Q: What does HSEsol give for NiWO4 (P21/c)?
A: The calculated Eg is 1.12 eV.
When NiWO4 (monoclinic wolframite, P2/c) is measured, the band gap is 3.0 eV (powder, 300 K, optical absorption).

Q: What does DFT-PBEsol give for the (100) surface of Ag2CuSnSe4 (I-4) (8.8 Å film)?
A: The calculated Eg is 0.00 eV.

Q: What does HSE12s give for B2 Fe1 Nb2 (P4/mbm)?
A: The calculated Eg is 0.00 eV.

Q: What does GW (G0W0@HSE06) give for Au1 P1 Sr2 (R3m)?
A: The calculated Eg is 1.19 eV.

Q: What does DFT (r2SCAN) give for an Ag1 Cl6 Cr1 Tl2(010) slab (C2/m) (6.9 Å film)?
A: The calculated Eg is 1.77 eV.

Q: What does hybrid DFT (HSE06) give for a Ca1 F6 Tc1(110) slab (Fm-3m) (8.8 Å film)?
A: The calculated Eg is 0.00 eV.

Task: estimate the hybrid DFT (HSE06) result for a La2 Sb1(001) slab (Pnma) (15.7 Å film).
Answer: calculated Eg 0.00 eV
In experiments on bulk La2 Sb1 (I4/mmm), the band gap is 0 eV (a metal, no gap).

Task: estimate the optB88-vdW result for an Au1 Si1 Y1(001) slab (Pnma) (15.4 Å film).
Answer: calculated Eg 0.00 eV

Task: estimate the PBEsol+DMFT result for an As2 Ba1 Ni1 Zn1(100) slab (I-4m2) (4.1 Å film).
Answer: calculated Eg 0.00 eV

Task: estimate the HISS result for a sheet of USbAsO6 (Cm) (2 layers).
Answer: calculated Eg 3.51 eV

Task: estimate the HSE12s result for Ni1 Si1 Zr1 (P6_3mc).
Answer: calculated Eg 0.00 eV

Task: estimate the hybrid DFT (HSE06) result for a Cu3 Si2(10-11) slab (R-3m) (9.3 Å film).
Answer: calculated Eg 0.00 eV